First-principles data

| crystal | space group | case | functional | remark | result | observed |
|---|---|---|---|---|---|---|
| Ta8Nb2Si5 | C2/m | - | PBEsol | - | average distance from the Si site to its 6 nearest neighbors 2.547 Å | - |
| Ni₆Co₃Fe₂Mn | Pmm2 | - | MACE-MPA-0 (machine-learned potential) | - | lowest optical-branch frequency at the BZ center (negative for an imaginary mode) 109.3 1/cm | - |
| MgSnO3 | R32 | - | PBEsol | - | theoretical E_g (direct) 2.353 eV | - |
| Al₄CuNiW₂ | P4/mmm | +1.6% equibiaxial strain in (001) | PBEsol | - | ε_zz (z normal to the (001) plane) -2.001 % | - |
| zinc-blende ZnS | F4̄3m | uniaxial strain ε = +2.4% along [111] | WC | - | theoretical E_g (direct) 1.915 eV | unstrained ZnS (β, zincblende, F-43m): band gap 3.84 eV |
| VCaBaO₄ | I4mm | -3% equibiaxial strain in (100) | PBE | - | total magnetic moment per atom 0.12 Bohr magnetons per atom | - |
| CdAs | Fm3̄m | - | optB86b-vdW | doubtful: it includes the strain energy of another functional's geometry | ΔE (vs. Pbca phase) 159.1 meV/atom | - |
| TaHfVSe₆ | P3m1 | -1.5% equibiaxial strain in (0001) | PBE+D3(BJ) | - | lattice parameter a 3.464 Å; c-axis lattice parameter 18.12 Å; density ρ 7.801 g/cc; mean nearest-neighbor separation 2.577 Å; shortest Se nearest-neighbour distance 2.504 Å; first-shell Se bond distance (max.) 2.629 Å | - |
| Ni₇Co₂Fe₂Mn | Pmmm | ε_biax = -3% in the (001) plane, all other strains zero | PBE | doubtful | elastic strain energy 28.35 meV/atom | - |
| ReSSe | P6₃mc | - | optB88-vdW | - | cell volume per atom 19.2 Å³ per atom | - |
| Al7InN8 | Cmmm | - | r2SCAN | - | density ρ 4.881 g/cc; mean nearest-neighbor separation 1.991 Å; lattice parameter a 5.855 Å; unit-cell parameter b 16.58 Å; c-axis lattice parameter 2.914 Å; average distance from the Al site to its 6 nearest neighbors 2.052 Å | - |
| MoSi2-type CuHf₂ | I4/mmm | +1.6% equibiaxial strain in (001) | SevenNet-l3i5 (machine-learned potential) | - | lowest optical-branch frequency at the BZ center (negative for an imaginary mode) 94.28 1/cm | - |
| PbIn₂ZnO₆ | P6̄m2 | - | PBE | - | D(E) averaged from about 0.2 eV below to about 0.2 eV above E_F 0.230 states/eV per atom | - |
| AlSc₃N₄ | R3̄m | +0.75% equibiaxial strain in (101̄0) | PBEsol | - | cell volume per atom 10.6 Å³ per atom | - |
| Co₃Ru | Pm3̄m | - | PBE | - | density ρ 10.10 g/cc; mean nearest-neighbor separation 2.528 Å; lattice parameter a 3.575 Å; average distance from the Ru site to its 12 nearest neighbors 2.528 Å | - |
| Ni₃Fe₃O₈ | Imm2 | uniaxial strain ε = +0.8% along [001] | MACE-MPA-0 (machine-learned potential) | - | cell volume per atom 11.0 Å³ per atom | - |
| wurtzite ZnTe | P63mc | - | r2SCAN | - | cell volume per atom 28.4 Å³ per atom | volume 27.59 Å³/atom (diffraction) |
| Ti₂ZrHfO₈ | C222 | uniaxial strain ε = +2.4% along [001] | MACE-MPA-0 (machine-learned potential) | - | elastic strain energy 3.450 meV/atom; uniaxial stress σ (positive in tension) 3.511 GPa | - |
| NiPdGe₂ | Pmn2₁ | +2.4% equibiaxial strain in (001) | SevenNet-0 (machine-learned potential) | - | cell volume per atom 15.2 Å³ per atom | - |
| TaS₂ | - | sheet | MACE-MPA-0 (machine-learned potential) | without LO-TO splitting | top zone-centre optical mode 355 1/cm | - |
| ScYSi₂O₇ | C2 | - | PET-OMat-S (machine-learned potential) | - | cell volume per atom 12.5 Å³ per atom | - |
| HfZrMo2C4 | C2/m | -1.6% biaxial strain in the (001) plane | MACE-MPA-0 (machine-learned potential) | - | cell volume per atom 11.2 Å³ per atom | - |
| MnTi₂LiF₁₀ | Fdd2 | - | PBE+U | - | cell volume per atom 14.2 Å³ per atom | - |
| Ru₃Mo₃P₂ | Pm | pressurized to 6 GPa | PBEsol | - | lattice parameter a 4.996 Å; unit-cell parameter b 2.927 Å; density ρ 9.890 g/cc; mean nearest-neighbor separation 2.415 Å; shortest Ru nearest-neighbour distance 2.296 Å; first-shell Ru bond distance (max.) 2.927 Å | - |
| MnSr₂P₂O₉ | P2₁/m | - | r2SCAN | - | total magnetic moment per atom 0.21 Bohr magnetons per atom | - |
| Sr2Cr2Ti4O13 | C2/m | - | PBE+U | - | total magnetic moment per atom 0.00 Bohr magnetons per atom | - |
| Hf₃ZrSi₄ | Pmm2 | pressurized to 3 GPa | MACE-MPA-0 (machine-learned potential) | - | cell volume per atom 17.4 Å³ per atom | - |
| SrHfSe6 | - | sheet | PET-OMAD-S (machine-learned potential) | - | formation energy per atom -0.92 eV per atom | - |
| TaCrSe₄ | Cmmm | - | PBE | - | formation energy per atom -0.50 eV per atom | - |
| Pt₃TeSe₅ | P3m1 | - | r²SCAN+D3(BJ) | - | lattice parameter a 3.790 Å; c-axis lattice parameter 15.51 Å; density ρ 9.536 g/cc; mean nearest-neighbor separation 2.544 Å; shortest Pt nearest-neighbour distance 2.527 Å; first-shell Pt bond distance (max.) 2.622 Å | - |
| Au₂Cs₂I₃Cl₃ | Fmm2 | -3.6% [001] uniaxial strain, lateral dimensions fixed | PBE | - | conduction-band effective mass 0.21 m_0 | - |
| GaInSc₂O₆ | R3 | R3 chemical order, 46% hetero-pairs | PBE | - | cell volume per atom 11.8 Å³ per atom | - |